r2SCAN run on Cu2HgGeS4 (Ama2) finished: ρ = 5.405 g/cm3, mean distance to the closest neighbouring atom = 2.300 Å, a = 7.909 Å, unit cell dimension b = 7.613 Å, c-axis length = 10.79 Å; vs measured: Cu2HgGeS4 (tetragonal, low-temperature modification, I-42m): density = 5.5339 g/cm³ (X-ray density)
HSE06@PBE run on BaBi2O6 (P-31m), at 7.5 GPa finished: calculated E_g^dir = 2.941 eV; vs measured: BaBi2O6 (P-31m) at ambient pressure: optical gap = 2.6 eV (diffuse reflectance)
r2SCAN run on Ba2AuCuBi2 (P-6m2), at 6 GPa (remark: doubtful) finished: c-axis length = 8.830 Å
HSE12 run on tetragonal Cs2HAuI6 (I4/mmm) finished: calculated bandgap = 1.9 eV
DSH run on C2H5PO2 (P1), at 4 GPa finished: calculated bandgap = 8.2 eV
r2SCAN run on trigonal Ta-Mo-Fe compound TaMoFe4 (P-3m1), (0001) biaxial strain, ε_∥ = +2.4%, ε_⊥ = 0 finished: calculated bandgap = 0.0 eV
PET-OMat-S (machine-learned potential) run on hexagonal Co-In-Ni compound Co4InNi (P-6m2) finished: G_Hill = 57.69 GPa, Hill-averaged Young's modulus = 152.9 GPa, elastic stiffness constant C11 = 214.5 GPa, elastic stiffness constant C12 = 120.5 GPa, elastic stiffness constant C13 = 95.65 GPa, elastic stiffness constant C33 = 256.8 GPa
BEEF-vdW run on tetragonal mercury tantalum oxide HgTa2O6 (P42/mnm) finished: average volume per atom = 13 Å³/atom
r²SCAN+rVV10 run on triclinic C7H10O5 (P1) finished: calculated E_g^dir = 5.338 eV
r²SCAN+rVV10 run on rhombohedral ScGe3BiTe6 (R3m), external pressure of 4 GPa finished: volume change = -9.059 %
PBEsol run on tetragonal lead zirconium oxide Pb4Zr3O10 (I4/mmm) finished: lowest ω_opt(Γ) (< 0 if imaginary) = -120.4 cm-1, reflectance R at λ = 589 nm = 25.68 %, refractive index at 589 nm = 3.054, imaginary part of the refractive index at 589 nm = 0.001, refractive index at 193 nm = 2.066, imaginary part of the refractive index at 193 nm = 2.048
r2SCAN run on cubic Cu3AsS4 (P-43m), under biaxial strain of -0.8% in the (001) plane finished: ρ = 4.526 g/cm3, mean distance to the closest neighbouring atom = 2.268 Å, d_min(As–first shell) = 2.293 Å, distance from As to its farthest first-shell neighbor = 2.293 Å, perpendicular strain ε_⊥ along the (001) normal = 0.987 %; vs measured: unstrained Cu3AsS4 (enargite, Pmn21): density = 4.45 g/cm³
PET-OMat-S (machine-learned potential) run on tetragonal W-Ag-Zn compound WAg5Zn4 (P4/mmm) finished: elastic stiffness constant C44 = 40.78 GPa, Poisson's ratio from the Hill-averaged bulk and shear moduli = 0.391, v_L (polycrystal) = 3.586 km s⁻¹, v_t (polycrystal) = 1.519 km s⁻¹, θ_D^el = 202.0 K
HSE06 run on tetragonal Ir-Al compound IrAl8 (I4/mmm) finished: average DOS within approximately ±0.2 eV of the Fermi level = 0.380 states/eV per atom
SevenNet-l3i5 (machine-learned potential) run on orthorhombic Cu-Au-Sn compound CuAuSn8 (C222), under biaxial strain of +1.6% in the (010) plane finished: E_strained − E_unstrained = 1.766 meV per atom, average in-plane normal stress (+ tensile, − compressive) = 0.702 GPa
LAK run on Mg2VO3 (Immm) (remark: doubtful: it includes the strain energy of another functional's geometry) finished: ΔE_f = -2.8 eV per atom
optB88-vdW run on monoclinic In2Ga2Se3Te3 (P2/m) finished: average DOS within approximately ±0.2 eV of the Fermi level = 0.421 states/eV per atom
HSE06 run on rhombohedral lutetium thallium selenide LuTlSe2 (R-3m) finished: calculated E_g^dir = 2.517 eV
PBEsol run on tetragonal Re-Pd-Co compound RePd2Co (I4/mmm) finished: elastic stiffness constant C13 = 214.0 GPa, elastic stiffness constant C33 = 417.2 GPa, elastic stiffness constant C44 = 171.3 GPa, Poisson's ratio from the Hill-averaged bulk and shear moduli = 0.306, v_L (polycrystal) = 5.599 km s⁻¹, v_t (polycrystal) = 2.958 km s⁻¹
TASK run on rhombohedral francium chromium sulfide FrCrS2 (R-3m), ↑↑↓↓ finished: net magnetic moment μ = 0.0 Bohr magnetons per atom
PBEsol run on rhombohedral titanium vanadium nitride TiVN2 (R-3m), under biaxial strain of -1.5% in the (0001) plane finished: average DOS within approximately ±0.2 eV of the Fermi level = 0.575 states/eV per atom, E_strained − E_unstrained = 7.325 meV per atom, average in-plane normal stress (+ tensile, − compressive) = -8.664 GPa
PBEsol run on orthorhombic SrTaNO2 (Ima2), under biaxial strain of -1.5% in the (001) plane finished: average volume per atom = 13 Å³/atom
r²SCAN+SOC run on triclinic Li2C2N2SeS (P1), P1-type order, 67% pairs of dissimilar atoms (remark: doubtful: it includes the strain energy of another functional's geometry) finished: total energy with respect to the Pm-ordered phase = -0.416 meV per atom
PBEsol run on tetragonal Mn-Pt-Cu compound MnPtCu2 (I4/mmm), ++− spin pattern finished: average DOS within approximately ±0.4 eV of the Fermi level = 0.493 states/eV per atom, near-E_F spin polarization = -8.59 %, maximum spin magnetic moment on a single atom = 3.618 Bohr magnetons, energy difference ΔE with respect to the FM-initialised solution = 87.11 meV per Mn atom
PET-OMat-S (machine-learned potential) run on monoclinic Hf-V-Mn compound HfV6Mn2 (C2/m) finished: G_Hill = 54.14 GPa, Hill-averaged Young's modulus = 147.7 GPa, Poisson's ratio from the Hill-averaged bulk and shear moduli = 0.364, v_L (polycrystal) = 5.610 km s⁻¹, v_t (polycrystal) = 2.595 km s⁻¹, θ_D^el = 364.3 K
HSE06 run on monoclinic copper silver oxide CuAgO3 (C2) finished: calculated E_g^dir = 1.658 eV
PBEsol run on C15 ScCo2 finished: average volume per atom = 13 Å³/atom; vs measured: volume = 13.63 Å³/atom (diffraction)
GFN1-xTB (tight binding) run on TaW3SSe7 (Cm) finished: average DOS within approximately ±0.4 eV of the Fermi level = 0.429 states/eV per atom
r2SCAN run on monoclinic C7H6N2O8 (C2) (remark: doubtful: it includes the strain energy of another functional's geometry) finished: ΔE_f = -0.5 eV per atom
vdW-DF-cx run on triclinic C16H4I4Sb4 (P-1), external pressure of 1.5 GPa finished: calculated bandgap = 0.0 eV
MACE-MPA-0 (machine-learned potential) run on hexagonal potassium strontium antimonide KSrSb (P63/mmc) (remark: without LO-TO splitting) finished: highest phonon wavenumber at q = 0 (without LO–TO splitting) = 145 cm-1
WC run on In2SnF6 (C2/m) finished: conduction-band effective mass = 0.57 m_0